First-principles data

With PET-OMat-S (machine-learned potential), we obtain for ScZrPd4 (F-43m) a modulus of rigidity (Hill average) of 60.38 GPa, an isotropic Young's modulus in the Voigt–Reuss–Hill (VRH) scheme of 159.5 GPa, a C11 of 199.8 GPa, a C12 of 122.7 GPa and a C44 of 81.64 GPa.
With MACE-MPA-0 (machine-learned potential), we obtain for SiGe7 (P-43m) ((110) biaxial strain, ε = -1%) a mean atomic volume of 22.6 Å3/atom.
With PBE, we obtain for briartite (Cu2FeGeS4) (+0.8% [001] uniaxial strain) (remark: not the ground state) a net spin moment of 0.49 μB/atom.
Calculations on H2ZrTeO6 (R-3) with MACE-MPA-0 (machine-learned potential) yield a lowest zone-center optical phonon frequency (negative if imaginary) of -1358 cm^-1.
Calculations on MgSnO2 (Pm) with rev-vdW-DF2 yield a mean atomic volume of 15.9 Å3/atom.
With PBE, we obtain for OsFeNi6 (C2/m) ((001) biaxial strain, ε = +3%) a longest Os–neighbour distance in the first coordination sphere of 2.608 Å and a strain along the (001) plane normal of -2.858 %.
With SevenNet-l3i5 (machine-learned potential), we obtain for MgCd2ZnTe4 (P3m1) (remark: without LO-TO splitting) a top zone-centre optical mode of 232 cm^-1.
With PBE, we obtain for orthorhombic PtSi ((001) biaxial strain, ε = -1.5%) a mean atomic volume of 15.1 Å3/atom. In experiments on unstrained PtSi (Pnma), the volume is 14.95 Å³/atom (diffraction).
Calculations on MoReS2Te2 (Imm2) ((001) biaxial strain, ε = +1%) with PBEsol yield a strain-induced change in total energy of 1.016 meV per atom and a mean in-plane stress (negative in compression) of 0.664 GPa.
With r²SCAN, we obtain for Cu6GaBi (Pmm2) a density of states within about 0.2 eV of the Fermi energy of 0.275 states/eV per atom.
Calculations on LaGaAl2Sb4 (Cm) (lattice parameters set to InGaAl2Sb4 values) with r²SCAN yield a mean NN distance of 2.648 Å and a mean La-site bond distance (CN = 4) of 3.018 Å.
With SevenNet-0 (machine-learned potential), we obtain for β-TeO3 ((0001) biaxial strain, ε = -4.5%) a strain-induced change in total energy of 18.86 meV per atom and a mean in-plane stress (negative in compression) of -6.413 GPa.